{"formula": "UO2", "sg": "Fm-3m", "xc": "DFT-r2SCAN", "formation enthalpy [eV atom⁻¹]": -3.67, "measured": "formation enthalpy -3.745 eV/atom (CaF2 type, 298 K)"}
{"formula": "VO", "sg": "P3m1", "xc": "r2SCAN+U", "formation enthalpy [eV atom⁻¹]": -2.06, "measured": "VO (Fm-3m): formation enthalpy -432 kJ/mol (298 K)"}
{"formula": "Mg3Cd3Se2S4", "sg": "No. 115", "xc": "r2SCAN+rVV10", "formation enthalpy [eV atom⁻¹]": -1.18}
{"formula": "Y11Mg2Ni6", "sg": "No. 8", "xc": "DFT-r2SCAN", "formation enthalpy [eV atom⁻¹]": -0.23}
{"formula": "Na3AlF6 (sodium hexafluoroaluminate)", "sg": "No. 14", "xc": "PBE0", "formation enthalpy [eV atom⁻¹]": -3.28, "measured": "formation enthalpy -3.417 eV/atom (cryolite, monoclinic, 298 K)"}
{"formula": "Pd(AsF6)2", "sg": "P-1", "xc": "r2SCAN+rVV10", "formation enthalpy [eV atom⁻¹]": -2.14}
{"formula": "SrLaMgRuO6", "sg": "No. 7", "xc": "DFT-r2SCAN", "formation enthalpy [eV atom⁻¹]": -2.69}
{"formula": "YNi4Al", "sg": "No. 65", "xc": "DFT-r2SCAN", "formation enthalpy [eV atom⁻¹]": -0.49}
{"formula": "LiAgV2Cl6", "sg": "No. 146", "xc": "r2SCAN+U", "formation enthalpy [eV atom⁻¹]": -1.49}
{"formula": "(POCl3)(Cl2)2", "sg": "No. 8", "xc": "r2SCAN+D4", "formation enthalpy [eV atom⁻¹]": -0.75}
{"formula": "Na4Li6Cr5F24", "sg": "No. 70", "xc": "r2SCAN+U", "formation enthalpy [eV atom⁻¹]": -3.06}
{"formula": "Pu3PbB", "sg": "Pm-3m", "xc": "DFT-r2SCAN", "formation enthalpy [eV atom⁻¹]": -0.29}
{"formula": "ScZrN2", "sg": "No. 141", "xc": "DFT-r2SCAN", "formation enthalpy [eV atom⁻¹]": -2.10}
{"formula": "KCu2S2", "sg": "No. 139", "xc": "DFT-PBEsol", "formation enthalpy [eV atom⁻¹]": -0.60}
{"formula": "RbTlBr3", "sg": "No. 2", "xc": "r2SCAN+rVV10", "formation enthalpy [eV atom⁻¹]": -1.17}
{"formula": "LiAlS2", "sg": "I-42d", "xc": "DFT-r2SCAN", "formation enthalpy [eV atom⁻¹]": -1.47}
{"formula": "LaSnTe", "sg": "No. 139", "xc": "DFT-PBE", "formation enthalpy [eV atom⁻¹]": -1.08}
{"formula": "RbAuF4 (rubidium tetrafluoroaurate)", "sg": "No. 140", "xc": "DFT-HSE06", "formation enthalpy [eV atom⁻¹]": -1.84}
{"formula": "RbPO3 (rubidium metaphosphate)", "sg": "No. 20", "xc": "DFT-r2SCAN", "formation enthalpy [eV atom⁻¹]": -2.43, "measured": "RbPO3 (P21/c): formation enthalpy -1237 kJ/mol (298.15 K, National Bureau of Standards evaluation of decomposition pressures)"}
{"formula": "PuNb2Si2Sb2", "sg": "I4/mmm", "xc": "DFT-PBE", "formation enthalpy [eV atom⁻¹]": -0.47}
{"formula": "SrAg4As2", "sg": "No. 166", "xc": "DFT-r2SCAN", "formation enthalpy [eV atom⁻¹]": -0.38}
{"formula": "Li3B5O9", "sg": "No. 5", "xc": "DFT-r2SCAN", "formation enthalpy [eV atom⁻¹]": -2.49}
{"formula": "Na3MoCl6 (sodium hexachloromolybdate(III))", "sg": "No. 163", "xc": "r2SCAN+rVV10", "formation enthalpy [eV atom⁻¹]": -1.79}
{"formula": "Ba3Dy2O3(BO3)2", "sg": "No. 194", "xc": "DFT-r2SCAN", "formation enthalpy [eV atom⁻¹]": -3.15}
{"formula": "Li2CuSb", "sg": "No. 216", "xc": "DFT-HSE06", "formation enthalpy [eV atom⁻¹]": -0.53}
{"formula": "IrSn4", "sg": "P3121", "xc": "DFT-PBE", "formation enthalpy [eV atom⁻¹]": -0.19}
{"formula": "MnTa2O6 (manganese tantalate)", "sg": "No. 146", "xc": "DFT-PBE", "formation enthalpy [eV atom⁻¹]": -2.50}
{"formula": "RbRa2Nb3O10", "sg": "P4/mmm", "xc": "DFT-HSE06", "formation enthalpy [eV atom⁻¹]": -2.80}
{"formula": "ScPd6Bi", "sg": "No. 225", "xc": "DFT-r2SCAN", "formation enthalpy [eV atom⁻¹]": -0.53}
{"formula": "Sc2ZrSi2", "sg": "P4/mbm", "xc": "DFT-r2SCAN", "formation enthalpy [eV atom⁻¹]": -0.75}
{"formula": "rutile-type cobalt(II) fluoride", "xc": "r2SCAN+rVV10", "formation enthalpy [eV atom⁻¹]": -2.26, "measured": "formation enthalpy -672.7 kJ/mol, or -2.324 eV/atom (powder, 298.15 K, solid-state emf)"}
{"formula": "SrCaPb", "sg": "No. 129", "xc": "DFT-r2SCAN", "formation enthalpy [eV atom⁻¹]": -0.69}